First-principles data

Formula & Space group & observed & Theory & Remark & Result \\
\hline
alpha-Sn & Fd-3m, no. 227 & zone-centre LO phonon = 6 THz (α (diamond type)) & r²SCANh & the same as without the splitting, since it has no polar mode & maximum phonon frequency at Γ with the non-analytical term correction 195 cm⁻¹ \\
monoclinic LaPO4 & - & formation enthalpy = -1994 kJ/mol, or -3.445 eV/atom (powder, 298 K, oxide melt solution calorimetry) & r²SCAN+rVV10 & - & formation energy from the elements -3.4 eV per atom \\
alpha-SrSiO3 & C2/c & volume = 14.87 Å³/atom (293 K, diffraction) & PBE0 & - & atomic volume 15 Å³/atom \\
alpha-TeO2 & P41212 & electronic permittivity = 5.38 (alpha, tetragonal paratellurite, single crystal, along c, 300 K, FT-IR reflectance) & PBEsol & - & optical dielectric constant 6.03 \\